Crystal, Symmetry, System, experimental value, Method, Remark, Result
CdZn4S3Te2, "Imm2, No. 44", -, -, PBEsol, -, calculated minimum vertical band gap 0.743 eV
Mg4SSe2Te, "P-4m2, No. 115", -0.8% uniaxial deformation along [110], -, PBEsol, -, ε(0) 7
LaCuSi, "P63/mmc, No. 194", "uniaxial ε_[11-20] = -4.5%, ε⊥ = 0", -, r2SCAN, without LO-TO splitting, highest Γ-point phonon frequency 323 1/cm
SmOBr (samarium oxybromide), "P4/nmm, No. 129", -, volume = 20.50 Å³/atom (diffraction), PBEsol, -, volume per atom 20 Å³/atom